- Be2GeLi2S (P4mm), neutral beryllium-on-germanium antisite (Be_Ge), 24-atom supercell: PBE+D3(BJ) (remark: doubtful: the moment doesn't fit the electron count, so bands are partly filled on this k-mesh) net spin moment of the cell 0.666 μB, largest spin moment on one atom 0.113 μB
- BaGa4Se7 (Pc), sulfur incorporated on the selenium sublattice (S_Se) (site 7 of 7), on 1 of 14 sublattice sites: HSE06+D3(BJ) theoretical widest gap near the Fermi level 2.570 eV, theoretical gap between filled and empty levels 2.570 eV [measured: undoped BaGa4Se7 (Pc): band gap = 2.73 eV]
- PdSeS (Pca21), neutral Pd vacancy, 24-atom cell, from the pure elements: r2SCAN+rVV10 formation energy 1.93 eV
- HfTa2Si6 (C222), neutral Ta-on-Hf antisite, 36-atom cell: SCAN density of states within about 0.4 eV of the Fermi level 0.252 states/eV per atom
- Al4CuIr(100) surface (I422), 12.1-Å-thick slab: LDA (remark: doubtful: it includes the strain energy of another functional's geometry) surface energy 1.72 J/m2
- SiO2 (I-4), (110) surface, 12.5 Å film: GGA-PBE mean distance to the nearest neighbour 1.616 Å, distance between the film's outermost nuclei 11.90 Å, shortest distance between two atoms 1.533 Å
- CdGa2GeN4 (I-4), neutral gallium vacancy (V_Ga) (site 1 of 2), 32-atom supercell: GGA-PBEsol theoretical widest gap near the Fermi level 0.440 eV, theoretical gap between filled and empty levels 0.000 eV
- tetrataenite (FeNi), (110) surface, 8.7-Å-thick slab: MACE-MPA-0 (machine-learned potential) surface energy 2.58 J/m2
- Pt2Si (I4/mmm), (100) surface, 9.8 Å film: GGA-PBE (remark: doubtful: it includes the strain energy of another functional's geometry) surface energy 1.48 J/m2
- In7AlN8 (Pm): GGA-PBE lattice constant a 6.112 Å, lattice constant b 3.517 Å, lattice constant c 11.41 Å
- GeO6SnZn2 (R3), silicon incorporated on the germanium sublattice (Si_Ge), on 1 of 4 sublattice sites: GGA-PBE substitution energy -2.47 eV
- Si5Sn (I-4m2): GGA-PBEsol lowest optical phonon at the zone centre (negative if imaginary) 79.79 cm⁻¹